Within HSE06, a slab cut parallel to the (001) plane of O2Ti (ca. 14 Å thick, outermost oxygen exchanged for sulfur) is found to have an electron affinity of 4.73 eV.
A 2D slab of orthorhombic GeSe (layer number N = 1) was studied in LDA, where its electron affinity equals 3.69 eV. In the lab, GeSe (Pnma) shows an electron affinity of 4.27 eV (ionisation energy less the band gap).
Within LDA, the As4In5P(100) surface in I-4m2 (8.6 Å thick layer) is found to have an electron affinity of 4.23 eV.
Within PBE0@PBE, the GaLiS2(010) surface in Pna21 (15.8 Å thick layer) is found to have an electron affinity of 2.71 eV.
Within r2SCAN+rVV10, the (11-20) surface of ZnHgTe2 in R3m (11.3 Å film) is found to have an electron affinity of 4.00 eV.
Within PBE+D3(BJ), the CuGaSTe(11-20) surface in R3m (7.9 Å thick layer) is found to have an electron affinity of 4.06 eV.
Within HSE06@PBE, the (11-20) surface of hexagonal La2O3 in P-3m1 (9.8 Å film) is found to have an electron affinity of 0.95 eV. When La2O3 (P-3m1) is measured, the electron affinity is 1.9 eV.
A slab cut parallel to the (110) plane of AlN2Sc (approximately 8 Å thick, {100} in cubic notation) was studied in PBE, where its electron affinity equals 2.20 eV.
Within revPBE, the CdHgS3Zn(11-20) surface in P3m1 (8.2 Å thick layer) is found to have an electron affinity of 4.32 eV.
Within revTPSS, the Pb5S4Se(100) surface in C2/m (18.5 Å thick layer) is found to have an electron affinity of 3.86 eV.
The (100) surface of In2GaNAs2 in Imm2 (7.7 Å film) was studied in PBEsol, where its electron affinity equals 4.17 eV.
the InN3Sc2(10-10) surface in P-3m1 (8.4 Å thick layer) was studied in HSE06, where its electron affinity equals 3.22 eV.
the C4Si3Sn(11-20) surface in P3m1 (8.1 Å thick layer) was studied in PBE, where its electron affinity equals 4.67 eV.
Within PBEsol, the CuGaSeTe(010) surface in Cc (8.2 Å thick layer) is found to have an electron affinity of 4.02 eV.
the Mg5S3Se2(010) surface in Cm (4.1 Å thick layer) was studied in PBEsol, where its electron affinity equals 3.29 eV.
Within PBE+SOC, a sheet of Mo4Se3STe4 (remark: doubtful) is found to have an electron affinity of 3.53 eV.